1. AlB2-type gadolinium diboride: r2SCAN meta-GGA interband ε2 (3 eV) 9.8, interband ε2 (5 eV) 7.7
2. AuEu3O6 (P-1, triclinic): r²SCAN shifted to the HSE06 gap refractive index at 589 nm (at 30° from a) 2.12, refractive index at 589 nm (at 21° from c) 2.35, refractive index at 589 nm (at 16° from b) 2.44
3. Sc6Ni2Sn (Immm): r2SCAN meta-GGA reflectance (450 nm) 48 %, reflectance (550 nm) 49 %, reflectance (633 nm) 53 %, reflectance (650 nm) 53 %
4. Au2BiSb (Pmmn): r²SCAN+rVV10 states at the Fermi level 0.40 per eV per atom
5. Rb2KSbF6 (R3): r²SCAN with spin–orbit coupling valence spin splitting 3 meV, conduction spin splitting 36 meV, conduction spin splitting coefficient α 0.22 eV Å
6. VTi3 (Cmcm, orthorhombic): r2SCAN meta-GGA computed band gap 0.00 eV
7. β-BIBO: r²SCAN shifted to the HSE06 gap with spin–orbit coupling refractive index at long wavelengths 1.91, electronic permittivity 3.63, refractive index at 589 nm 1.95, birefringence at long wavelengths 0.052, birefringence at 589 nm 0.060, Abbe number 31 [measured: BiB3O6 (C2): refractive index = 1.917 (single crystal, at 1064 nm, greatest principal value, 298 K); BiB3O6 (monoclinic, C2): electronic permittivity = 3.3 (single crystal, along c, 300 K, polarized IR reflectivity)]
8. Ni4HfSc (F-43m, cubic): r2SCAN meta-GGA wavelength (dip in reflectance) 420 nm, reflectance (dip in reflectance) 50 %